First-principles data

- SrEuTi2O6 in Fm-3m, No. 225: PBEsol+U total magnetic moment per atom 0.70 Bohr magnetons per atom
- rock-salt AgCl in Fm-3m, No. 225, point defect K_Ag, 1-in-16 replacement: DFT (PBEsol) lattice parameter a 5.493 Å, average nearest-neighbor distance at the 6-coordinate dopant site 2.918 Å, change in average atomic volume 2.690 %
- RuIr in R-3m, No. 166, point defect Co_Ir, 1-in-16 replacement: DFT (PBE) lattice parameter a 2.702 Å, lattice parameter c 13.32 Å, average nearest-neighbor distance at the 12-coordinate dopant site 2.684 Å, change in average atomic volume -0.789 %
- MgPbSeTe(11-20) slab in R3m, No. 160, 6.4 Å thick film: DFT-LDA (remark: doubtful: it includes the strain energy of another functional's geometry) surface energy per unit area 0.61 J m⁻²
- WS3 in P4/ncc, No. 130, 2D form, 2 ML: r2SCAN meta-GGA electron affinity χ 4.75 eV
- ordered Ba0.5Sr0.5Si2 in P2/m, No. 10, point defect V_Si^{×} (site 1 of 2), simulation box of 24 atoms: DFT (PBEsol) avg. 1NN radial relaxation around the defect (+ outward, − inward) -0.241 Å, largest atomic shift in the host crystal 0.340 Å
- TaW2, (10-10) slab, roughly 8 Å in thickness, corresponding to a {211} face of the cubic parent: DFT (PBEsol) WF 4.35 eV
- ordered TiSnS3.5Se0.5 in Cm, No. 8, 2D form, 1L: DFT-LDA (remark: doubtful) WF 6.38 eV
- MnCl3 in P3212, sheet, 2 layers: DFT (PBE) (remark: not the ground state) valence band maximum below the vacuum level 6.53 eV
- ordered Ga0.375Al0.625As0.5Sb0.5 in P3m1, No. 156: PBE+D3(BJ) (remark: doubtful: it includes the strain energy of another functional's geometry) formation energy -0.19 eV per atom
- Cd2ZnS2Se(11-20) slab in P3m1, No. 156, 4.1 Å thick film: DFT-LDA valence band maximum below the vacuum level 6.14 eV
- antifluorite K2O(110) slab in Fm-3m, No. 225, 6.7 Å thick film: DFT (PBEsol) electron affinity χ 1.51 eV
- Si2N2O, (110) slab, about 9 Å thick, with antimony in place of the outermost nitrogen: DFT-LDA calculated min. direct gap 1.734 eV
- ordered ZnS0.6Se0.2Te0.2(010) slab in Imm2, No. 44, 3.9 Å thick film: HSEsol calculated band gap 2.78 eV
- Al2TeSe in R3m, sheet, 2 layers: vdW-DF-cx valence band maximum below the vacuum level 5.42 eV
- Ga2AlPAs2(010) slab in Cm, No. 8, 7.9 Å thick film: HSE06@PBE calculated min. direct gap 2.081 eV
- MgZnO2 in C2/m, (010) surface, 4.5 Å film: HSEsol calculated min. direct gap 1.643 eV; vs expt.: MgZnO2 (alloy, P63mc): band gap 4.5 eV (film)
- CsCl-type CaCd(110) slab, 8.0 Å thick film: DFT (PBEsol) surface energy per unit area 0.72 J m⁻²
- ordered Hf0.25Zr0.25Ti0.5SiGe in P2, No. 3: PET-OMat-S (machine-learned potential) average volume per atom 16.3 A^3/atom
- Ti5AlI2 in I4/mmm, No. 139: PBE+D3(BJ) lattice parameter a 3.912 Å, lattice parameter c 22.01 Å, calculated density 5.127 g cm⁻³, mean distance to the closest neighbouring atom 2.793 Å, average interlayer spacing 11.01 Å
- rutile IrO2, point defect V_Ir^{×}, 24-atom host supercell, Ir-rich regime: DFT (PBEsol) formation enthalpy 3.12 eV
- ordered In0.5Ga3Al1.5SbP6 in C2, No. 5: PET-OMAD-S (machine-learned potential) formation energy -0.24 eV per atom
- Co in Fm-3m, (001) surface, 8.8 Å film: MEAM (force field) surface energy per unit area 2.28 J m⁻²; vs expt.: Co (Fm-3m): mean surface energy 2.282 J/m² (high temperature, near melting point)
- ZrO2 in Pca21, (100) surface, 10.5 Å film: DFT (PBEsol) (remark: doubtful: the cells may differ in a second way, such as a distortion that only some of them made, so their differences needn't come from the stated change) surface energy per unit area 1.40 J m⁻²; vs expt.: ZrO2 (monoclinic, P21/c): mean surface energy 2.9 J/m² (surface enthalpy, hydrated surface, averaged over facets, calorimetry on nanoparticles)